DFT results

crystal, symmetry, system, functional, remark, result, experiment
monoclinic AgCNS, -, under 4 GPa, PET-MAD-S 1.6+D3(BJ) (machine-learned potential), -, cell volume per atom 15.3 Å^3/atom, AgCNS (C2/c) at ambient pressure: volume = 17.71 Å³/atom (diffraction)
Sc₃In₄Si₂, "P-62m, no. 189", -, vdW-DF-cx, -, enthalpy of formation -0.29 eV per atom, -
Rh₃Cu₆In₂Sn, "C2/m, no. 12", -, DFT-r2SCAN, -, density 10.12 g/cm^3; mean nearest-neighbour (NN) spacing 2.678 angstrom; unit cell dimension a 9.516 angstrom; unit-cell edge length b 5.379 angstrom; unit cell dimension c 6.658 angstrom; β (conventional cell) 91.73 °, -
MgRh3In2, P-3m1, -, DFT-PBEsol, -, cell volume per atom 15.7 Å^3/atom, -
ScAuS₂, "P3m1, no. 156", -, r2SCAN+D3(BJ)-ATM, -, directional harmonic mean hole mass ⟨1/m_h*⟩⁻¹ 0.438 m₀, -
RhCu₈, "I4/mmm, no. 139", -, BEEF-vdW, -, enthalpy of formation 0.00 eV per atom, -
Bi₂Si₂O₇, "C2/m, no. 12", under 12 GPa, evGW0@PBEsol, -, calculated energy band gap 4.54 eV, -
Ti₂W₂C₃, "C2/m, no. 12", -, PBEsol+DMFT, -, largest lasting magnetic moment of any d shell in the paramagnetic regime 0.000 Bohr magnetons; max. d-shell μ_inst 1.527 Bohr magnetons; effective mass enhancement 1.028, -
Cu₂Au₂Ag, "C2/c, no. 15", -, EAM (force field), -, cell volume per atom 15.1 Å^3/atom, -
Zn2As2O7, C2/m, -, G0W0+BSE, -, lowest direct exciton binding energy 0.449 eV; refractive index n at 589 nm with electron-hole interaction 1.850, -
In₂Ga₃As₄Sb, "R3m, no. 160", "(0001) in-plane biaxial strain of +2%, no out-of-plane cell relaxation", PET-OMAD-S (machine-learned potential), without LO-TO splitting, highest optical phonon frequency at Γ 242 1/cm, -
MgAg₂TiS₄, "I-4, no. 82", -, MACE-MPA-0 (machine-learned potential), -, bulk modulus B_0 48 GPa, -
HfTi₂B₆, "P6/mmm, no. 191", -, MS2, -, density of electronic states g(E) within roughly 0.2 eV on either side of the Fermi level 0.125 states/eV per atom, -
ScInW₂N₆, "Pm, no. 6", -, DFT-PBEsol, -, cell volume per atom 14.0 Å^3/atom, -
RbKLiAs, P21/m, -, DFT-r2SCAN, -, effective mass of electrons 0.20 m₀, -
K2InBiCl6, R3, +1.12% shear strain between [11-20] and [0001], BEEF-vdW, -, E_strained − E_unstrained 0.085 meV per atom; shear stress component 0.060 GPa, -